PtAgCuAl [Pmmm, orthorhombic]
functional: r2SCAN
lattice parameter a: 3.566 Å
unit-cell parameter b: 3.887 Å
c: 4.156 Å
density: 11.34 g/cm3
mean nearest-neighbor separation: 2.637 Å
shortest bond length from Cu to its first coordination sphere: 2.637 Å

Pb₂HgH₆ [I4/mmm, tetragonal]
functional: PBEsol
density of states at the Fermi level: 0.205 states/eV per atom

Si3Ge [P-4m2]
functional: MACE-MPA-0 (machine-learned potential)
GH: 45.68 GPa
Hill-averaged Young's modulus: 115.1 GPa
elastic stiffness constant C11: 150.8 GPa
elastic stiffness constant C12: 28.04 GPa
elastic stiffness constant C13: 59.97 GPa
elastic stiffness constant C33: 122.3 GPa

Sc₂AlN₃ [Immm, orthorhombic]
functional: RPBE
directionally averaged hole effective mass (harmonic mean): 0.415 m₀

Ni4SiGe3 [Pm], +3% biaxial strain in the (100) plane
functional: PBEsol
remark: doubtful
strain energy: 14.68 meV/atom

BaPbZr2O6 [P4/mmm]
functional: PBE
density: 6.942 g/cm3
mean nearest-neighbor separation: 2.274 Å
lattice parameter a: 4.209 Å
c: 8.412 Å
average nearest-neighbor distance at the 12-coordinate Ba site: 2.978 Å

lithium niobite (LiNbO₂), +2% equibiaxial strain in (0001)
functional: PBEsol
remark: without LO-TO splitting
top zone-centre optical mode: 678 cm⁻¹

VSnPtSe₆ [P3m1, trigonal], +1% equibiaxial strain in (0001)
functional: rev-vdW-DF2
lattice parameter a: 3.758 Å
c: 16.69 Å
density: 6.823 g/cm3
mean nearest-neighbor separation: 2.604 Å
shortest bond length from Pt to its first coordination sphere: 2.529 Å
maximum first-shell bond length around platinum: 2.533 Å

cubic strontium titanate [Pm3̄m, cubic]
functional: WC
remark: without LO-TO splitting
top zone-centre optical mode: 543 cm⁻¹
expt.: highest zone-centre phonon 544 cm⁻¹ (cubic perovskite, single crystal, 300 K, infrared ellipsometry)

MgRe4O8 [R-3m]
functional: SevenNet-l3i5 (machine-learned potential)
remark: doubtful: it relaxed to a cell whose proportions differ from the given one's by over 8%
elastic stiffness constant C44: 62.20 GPa
Poisson's ratio from the Hill-averaged bulk and shear moduli: 0.323
polycrystalline P-wave velocity: 4.831 km/s
speed of sound (shear waves, polycrystal): 2.472 km/s
elastic-constant Debye temperature TD: 372.5 K

bismuth telluride, nanosheet
functional: PBEsol
formation energy per atom: -0.18 eV atom⁻¹

PbCdSeTe [R3m, rhombohedral], ε_[112̄0] = +1.5%, uniaxial
functional: HSE06
computed Eg^dir: 1.315 eV

MgZnO2 [R-3m], +1.5% biaxial strain in the (0001) plane, other dimensions held
functional: PBE
wavenumber of the lowest-lying optical phonon at the Brillouin zone centre (negative if imaginary): 137.3 cm⁻¹

CrNbC2 [P4/mmm]
functional: PBEsol
elastic stiffness constant C12: 194.0 GPa
elastic stiffness constant C13: 113.3 GPa
elastic stiffness constant C33: 605.1 GPa
elastic stiffness constant C44: 145.8 GPa
largest atomic spin magnetic moment: 1.766 μB

GeSi2O6 [C222], +1.2% biaxial strain in the (100) plane
functional: PET-OMat-S+D3(BJ) (machine-learned potential)
strain energy: 2.194 meV/atom
⟨σ∥⟩ (tension positive): 2.006 GPa

silicon carbide [Imm2, orthorhombic]
functional: PBEsol
volume: 11.0 Å³ per atom
expt.: SiC (R3m): volume 10.33 Å³/atom (diffraction)

Fe₃CoPdCu [Amm2, orthorhombic]
functional: PBE
total magnetic moment per atom: 1.67 μB/atom

Mo₂S₃Te, nanosheet, -3% equibiaxial in-plane strain
functional: PBEsol
remark: doubtful
electron effective mass: 0.81 m₀

TiCo6Ge6 [P6/mmm], -3% biaxial strain in the (0001) plane
functional: PBEsol
volume: 12.0 Å³ per atom

GeSiO₄ [C2, monoclinic], -1.6% equibiaxial strain in (001)
functional: GLLB-SC
computed Eg^dir: 7.920 eV

iron(II) oxide [Fm3̄m, cubic], -2% equibiaxial strain in (001)
functional: LDA
computed E_gap: 0.00 eV

TaNb3Co8 [R3m], +2% biaxial strain in the (0001) plane, other dimensions held
functional: PET-OMat-S (machine-learned potential)
strain energy: 14.31 meV/atom
⟨σ∥⟩ (tension positive): 8.809 GPa

FePtPdNi [Pmmm]
functional: LDA
DOS within ~0.2 eV of EF: 0.927 states/eV per atom
average electron speed at the Fermi level: 3.012 10⁵ m/s
electron spin polarization in an energy window around EF: -54.91 %
largest atomic spin magnetic moment: 3.120 μB

MgCo₄Ge₆ [I4̄2m, tetragonal]
functional: PBE
volume: 15.0 Å³ per atom